First-principles data

Mn substituting for Ti in ilmenite NiTiO3 in R-3 (25% Mn) was studied in N12 (remark: not the ground state), where its calculated width of the largest electronic gap close to EF equals 0.571 eV and its calculated energy of the lowest unoccupied state relative to the highest occupied state equals 0.571 eV.
As measured, PtO2 (P-3m1) has a band gap of 1.3 eV (film, optical). A neutral platinum-site vacancy in CaCl2-type platinic oxide (supercell of 24 atoms) was studied in HSEsol (remark: doubtful: the moment doesn't fit the electron count, so bands are partly filled on this k-mesh), where its calculated width of the largest electronic gap close to EF equals 0.323 eV, its calculated energy of the lowest unoccupied state relative to the highest occupied state equals 0.000 eV, its total spin moment ms of the cell equals 3.246 μB and its largest local magnetic moment (spin contribution) equals 0.533 μB.
Within DFT-PBEsol, substitutional copper on the magnesium site in Al2 Mg3 Se6 in R3, #146 (substitution level 1/9) is found to have a calculated width of the largest electronic gap close to EF of 1.621 eV and a calculated energy of the lowest unoccupied state relative to the highest occupied state of 0.140 eV.
Within OFR2, substitutional niobium on the titanium site in half-Heusler TiPtGe in F-43m, #216 (substitution level 1/8) is found to have a calculated width of the largest electronic gap close to EF of 1.011 eV and a calculated energy of the lowest unoccupied state relative to the highest occupied state of 0.000 eV.
Within DFT-HSE06, neutral magnesium on the cadmium site (next to 4 Te) in ordered Mg0.5Cd0.5Se0.25Te0.75 in C2, #5 (supercell of 32 atoms) is found to have a calculated width of the largest electronic gap close to EF of 2.091 eV and a calculated energy of the lowest unoccupied state relative to the highest occupied state of 2.091 eV.
Within HISS, a neutral chlorine-site vacancy (2-fold site) in a sheet of silver tetrachloroaurate (AgAuCl4) (supercell of 36 atoms) is found to have a calculated width of the largest electronic gap close to EF of 2.528 eV, a calculated energy of the lowest unoccupied state relative to the highest occupied state of 2.528 eV, a total spin moment ms of the cell of 1 μB and a largest local magnetic moment (spin contribution) of 0.429 μB.
Within HSE06+D3(BJ), BiSF in Pnma is found to have a calculated width of the largest electronic gap close to EF of 2.724 eV and a calculated energy of the lowest unoccupied state relative to the highest occupied state of 2.724 eV.
Within DFT-HSE06, substitutional sulfur on the oxygen site (site 5 of 8) in ordered Mg0.125Cd0.125Zn0.75O in Pm, #6 (substitution level 1/16) is found to have a calculated width of the largest electronic gap close to EF of 2.161 eV and a calculated energy of the lowest unoccupied state relative to the highest occupied state of 2.161 eV.